According to PBE+U, RbSi3VO9 (space group P-6c2) has an average volume per atom of 13.9 A^3/atom.
At the DFT-PBEsol level, a 2D sheet of SnZrSe₄ shows a formation energy of -0.77 eV per atom.
At the GFN1-xTB (tight binding) level, ScIn₅N₆ (space group P31m) shows a shear modulus (VRH average) of 27.21 GPa, a Young's modulus E in the Hill approximation of 73.33 GPa, an elastic tensor component C11 of 133.2 GPa, an elastic tensor component C12 of 69.39 GPa, an elastic tensor component C13 of 48.31 GPa and an elastic tensor component C33 of 125.2 GPa.
According to DFT-HSE06, calcium chloride (CaCl₂) (space group Fm-3m) (same cell size and shape as SrCl₂) has a calculated min. direct gap of 6.272 eV. When unstrained CaCl2 (Pnnm) is measured, the band gap is 10.5 eV (single crystal, XPS and quantum yield).
According to PET-MAD-S 1.6 (machine-learned potential), TaNb₂HfSi₄ (space group Pmm2) has an average volume per atom of 16.4 A^3/atom.
At the DFT-PBE level, Ni₂SO (space group P4/mmm) (remark: doubtful) shows a bulk elastic modulus of 162 GPa.
According to HSE06@PBE, Ge4SSe3 (space group Pm) (-2.25% uniaxial strain along [010]) (remark: doubtful: the step to a band edge, which was taken from another method's bands, may not hold here) has a calculated band-gap energy of 1.30 eV. As measured, GeS0.25Se0.75 (alloy, Pnma) has a band gap of 1.27 eV (nanostructure, diffuse reflectance).
At the PET-OMat-S (machine-learned potential) level, NiAs-type BiRh (remark: without LO-TO splitting) shows a highest Γ-point phonon frequency of 179 cm⁻¹.
According to DFT-PBE, CuSbSe2 (space group P3m1) has a formation energy of -0.02 eV per atom. Experimentally, CuSbSe2 (Pnma) has a formation enthalpy of -98.49 kJ/mol (powder, 298 K, EMF).
According to DFT-HSE06, Ti₂CO₂ (space group I-4m2) (pressurized to 3 GPa) has a calculated band-gap energy of 1.73 eV.
At the DFT-HSE06 level, LiBTe₂ (space group P3m1) shows a calculated band-gap energy of 0.00 eV.
At the DFT-PBE level, a 2D sheet of WSTe shows a calculated min. direct gap of 1.547 eV.
According to DFT-PBEsol, YAlO3 (space group R-3c) has an ε_s of 56.5. In the lab, YAlO3 (Pnma) shows a static permittivity of 16 (300 K, at 10 GHz).
At the DFT-PBE level, Al₃Ga₂Sb₂As₃ (space group R3m) shows a formation energy of -0.29 eV per atom.
According to DFT-PBEsol, TaNbIr2 (space group P4/mmm) (+1.6% biaxial strain in the (001) plane, other dimensions held) has a D(E) averaged from about 0.2 eV below to about 0.2 eV above E_F of 0.804 states/eV per atom, a strain energy of 14.78 meV per atom and a ⟨σ_∥⟩ (tension positive) of 9.542 GPa.
According to DFT-PBE, ZnCdCaS₃ (space group P3m1) has a density of 3.387 g/cm^3, a mean nearest-neighbour distance of 2.487 Å, a cell length a of 4.144 Å, a unit-cell edge length c of 10.35 Å and a mean distance between the calcium site and the 4 closest atoms of 2.670 Å.